monoclinic Al2 In1 N6 Sc3 (Cm, #8) / optB86b-vdW (remark: doubtful: it includes the strain energy of another functional's geometry) / energy relative to the composition-weighted average of ScInN2 and ScAlN2 in their Cm forms: 65.24 meV atom⁻¹
Ge3Si7 (R3m), neutral Cu interstitial, 30-atom cell / GGA-PBE / maximum change in position of a host atom: 0.068 angstrom
orthorhombic N2 O1 Ti2 (Cmc21, #36), (010) facet, 6.1 Å slab / GGA-PBE / surface formation energy: 1.31 J m-2
monoclinic In1 S6 Sb3 (Cm, #8) / HSE06@PBE (remark: doubtful: the step to a band edge, which was taken from another method's bands, may not hold here) / computed widest band gap in the vicinity of the Fermi level: 0.838 eV / computed energy gap between occupied and unoccupied states: 0.838 eV
Mg2AsBr (P-6m2) / GGA-PBEsol / cell volume per atom: 25.6 Å3/atom
hexagonal K3 P1 (P63/mmc, #194), (0001) facet, 9.7 Å slab / LDA / surface formation energy: 0.26 J m-2
orthorhombic Br1 Cl5 Cs2 Ge1 Sn1 (Pmmm, #47) / GGA-PBEsol (remark: doubtful: the gap is so narrow that the bands may be inverted) / me*: 0.09 m₀
rhombohedral In1 O3 Sc1 (R32, #155), neutral In vacancy (V_{In}), 40-atom host supercell, chemical potentials taken from the elemental phases / MACE-MPA-0 (machine-learned potential) / formation energy E_f: 7.31 eV
As1 In1, (110) slab, ~11 Å thick, outermost As replaced by Sb / GGA-PBE / valence band maximum below the vacuum level: 4.45 eV
orthorhombic Ge2 Hf1 O8 Si1 (Cmmm, #65), neutral O vacancy (V_{O}) (next to 1 Ge, 1 Hf and 1 Si), 24-atom host supercell, chemical potentials taken from the elemental phases / SevenNet-l3i5 (machine-learned potential) / formation energy E_f: 4.46 eV
orthorhombic Al5 As2 P3 (Imm2, #44), (100) facet, 3.9 Å slab / GGA-PBEsol / average nearest-neighbor distance: 2.320 angstrom / height difference between the highest and lowest nuclei in the film: 2.587 angstrom / shortest interatomic distance: 2.292 angstrom
galena (PbS) (Fm-3m, #225) / PW91 / cell volume per atom: 27.0 Å3/atom [measured: volume = 25.98 Å³/atom (200 K, diffraction)]
orthorhombic C3 Hf2 Zr1 (Immm, #71), (001) facet, 5.0 Å slab / GGA-PBE / surface formation energy: 3.68 J m-2
vulcanite (CuTe), two-dimensional crystal, 3-layer / PBE+D3(BJ) / energy of cleavage: 0.70 J m-2
TaVRu2 (P4/mmm) / PET-MAD-S 1.6 (machine-learned potential) / cell volume per atom: 14.6 Å3/atom
orthorhombic F4 Mn1 Ni1 (Cmmm, #65) / r2SCAN+rVV10 / computed energy gap between occupied and unoccupied states: 1.694 eV
tetragonal Ir1 O2 (P42/mnm, #136), (100) facet, 9.1 Å slab / GGA-PBE / E_vac − EF: 6.36 eV
θ-Al2Cu (I4/mcm) / GGA-PBE / E_form: -0.16 eV/atom [measured: formation enthalpy = -40.2 kJ/mol (θ)]
rhombohedral B1 In1 P2 (R3m, #160) / WC / cell volume per atom: 18.2 Å3/atom
monoclinic Al1 Ga1 In1 Sb3 (Cm, #8), (010) facet, 13.3 Å slab / GGA-PBEsol / surface formation energy: 0.48 J m-2
NbSeTe (P63mc), sheet, 2 layers / rev-vdW-DF2 (remark: doubtful) / E_vac − EF: 5.26 eV
orthorhombic Ge2 S1 Se1 (Pmc21, #26), two-dimensional crystal, 1 ML / HSE06@PBE / computed bandgap: 2.00 eV [measured: bulk Ge2 S1 Se1 (alloy, Pnma): band gap = 1.38 eV (polarised absorption and photoreflectance)]
Al3 As5 Ga2, (100) slab, approx. thickness: 8 Å, orientation: {110} (parent cubic basis), substitution: Sb for outermost As / GGA-PBE / electron affinity: 3.99 eV
monoclinic Pb4 S4 Sn1 Te1 (Cm, #8) / GGA-PBEsol / lattice parameter a: 7.321 angstrom / b lattice parameter: 4.227 angstrom / c-axis lattice parameter: 17.40 angstrom
CrFeB4 (P-6m2), Mn substituting for Fe, 1 in 4 / GGA-PBEsol / D(E) averaged from about 0.4 eV below to about 0.4 eV above EF: 0.459 states/eV per atom / spin polarisation in the vicinity of the Fermi level: -0.30 % / M_tot per cell: 0.266 μB / maximum spin magnetic moment on a single atom: 0.064 μB
Bi1 Sb3 Se6, neutral Se vacancy (V_{Se}) (site 1 of 6) in a sheet, calculated in a cell of 20 atoms / GGA-PBEsol / electron affinity: 4.66 eV
orthorhombic Cd2 Hg1 S1 Se2 (Imm2, #44), (100) facet, 8.5 Å slab / GGA-PBEsol / average nearest-neighbor distance: 2.542 angstrom / height difference between the highest and lowest nuclei in the film: 6.909 angstrom / shortest interatomic distance: 2.471 angstrom
orthorhombic Ge1 O4 Sn1 (Cmmm, #65), neutral Ge vacancy (V_{Ge}), calculated in a cell of 24 atoms / GGA-PBE / average outward displacement of the defect's nearest neighbors: 0.157 angstrom / maximum change in position of a host atom: 0.258 angstrom
wurtzite ZnSe (P63mc, #186), (10-10) facet, 3.4 Å slab / HSE06@PBE / electron affinity: 3.09 eV [measured: ZnSe (cubic, F-43m): electron affinity = 4.09 eV]
hcp Sc (P63/mmc, #194), (0001) facet, 7.6 Å slab / GGA-PBE / E_vac − EF: 3.50 eV [measured: Sc (P63/mmc): work function = 3.6 eV]
β-FeB, (001) facet, 4.0 Å slab / GGA-PBEsol (remark: doubtful: it includes the strain energy of another functional's geometry) / surface formation energy: 3.43 J m-2
monoclinic As1 Au4 P2 Pb2 Sb1 (Cm, #8) / TPSS (remark: doubtful: it includes the strain energy of another functional's geometry) / energy relative to the composition-weighted average of Au4Pb2P3Sb and Au4Pb2As3Sb in their Cm forms: -0.690 meV atom⁻¹